DFT results

## Ba2SrIn3Sn3H3 (R3, #146)
HSE06 results
V/N: 26.1 Å³ per atom

## CI4 (I-42m, #121), +1.6% uniaxial strain along [110]
r2SCAN+D3(BJ) results
V/N: 37.8 Å³ per atom

## TaPd (P4/nmm, #129), -1.5% biaxial strain in the (001) plane
EAM (force field) results
remark: doubtful: it relaxed to a cell whose proportions differ from the given one's by over 8%
V/N: 17.0 Å³ per atom

## CdO (P6_3/mmc, #194)
MS0 results
V/N: 13.3 Å³ per atom
measured: CdO (Fm-3m): volume = 12.94 Å³/atom (diffraction)

## TiB (I4_1/amd, #141)
HISS results
V/N: 10.3 Å³ per atom
measured: TiB (Pnma): volume = 10.67 Å³/atom (diffraction)

## FePt6Pd (P4/mmm, #123)
EAM (force field) results
V/N: 14.4 Å³ per atom

## ordered InSe1.25S0.75 (Cm, #8), Cm order with 40% unlike pairs
MACE-MPA-0+D3(BJ) (machine-learned potential) results
V/N: 24.7 Å³ per atom

## GaAl2P3 (Cc, #9), -1% uniaxial strain along [100]
LDA results
V/N: 20.0 Å³ per atom

## Ga5NPAs3 (Cm, #8), at 6 GPa
PBEsol results
V/N: 18.3 Å³ per atom

## V5Ir (Cmmm, #65), at 4 GPa
r2SCAN results
V/N: 13.1 Å³ per atom

## KCs3I4 (Cmmm)
LDA results
V/N: 49.0 Å³ per atom

## Sn3Bi2Se3Te3 (C2/m, #12), +3% biaxial strain in the (010) plane
MACE-MPA-0 (machine-learned potential) results
V/N: 33.3 Å³ per atom

## Sb2InSn (P4/mmm), -1% biaxial strain in the (001) plane
optB88-vdW results
V/N: 29.9 Å³ per atom

## RbAgF6 (R-3)
PBEsol+D3(BJ) results
V/N: 15.0 Å³ per atom

## ScCrW4 (Cm, #8), at 1.5 GPa
PET-OMAD-S (machine-learned potential) results
V/N: 15.4 Å³ per atom

## Sr2Rh2GeSi (P4mm)
TPSS results
V/N: 23.7 Å³ per atom

## Ni5In2 (Cccm), -3% biaxial strain in the (001) plane
r2SCAN results
V/N: 12.9 Å³ per atom

## Pb4HgSeTe4 (I4/mmm, #139)
WC results
V/N: 31.7 Å³ per atom

## Pb3CdSeTe3 (Cm, #8), +2% biaxial strain in the (001) plane
PET-OMat-S (machine-learned potential) results
V/N: 33.6 Å³ per atom

## Rb2PdPtO4 (Amm2, #38), -1.2% biaxial strain in the (100) plane
PBEsol results
V/N: 20.9 Å³ per atom

## Eu2CuAu3Pb4 (C222, #21)
PBEsol results
V/N: 25.6 Å³ per atom

## ordered Mg0.25Cd0.75S0.75Te0.25 (P3m1, #156)
PBEsol results
V/N: 26.5 Å³ per atom

## Ag2MnI6 (Fm-3m, #225)
r2SCAN results
V/N: 35.3 Å³ per atom

## Hf2Zr2Pt3Au (Amm2, #38)
PBEsol results
V/N: 18.5 Å³ per atom

## Cd9Li (Pmmm, #47)
HISS results
V/N: 21.3 Å³ per atom

## BiGa2AlN4 (Aem2, #39)
MACE-MPA-0 (machine-learned potential) results
V/N: 13.3 Å³ per atom

## CaMg2Au2 (I4/mmm)
vdW-DF-C09 results
V/N: 22.0 Å³ per atom

## TiWAl10 (P312, #149), +0.5% biaxial strain in the (0001) plane
r2SCAN results
remark: doubtful
V/N: 15.6 Å³ per atom

## Sc3Ni2Hg (P4/mmm, #123)
PBEsol results
V/N: 17.0 Å³ per atom

## TiVFeCo (F-43m, #216)
PBEsol results
V/N: 12.1 Å³ per atom

## OsO2F4 (P6_1, #169)
rVV10 results
V/N: 13.5 Å³ per atom

## RbLiPtF6 (P312, #149)
PBEsol results
V/N: 16.6 Å³ per atom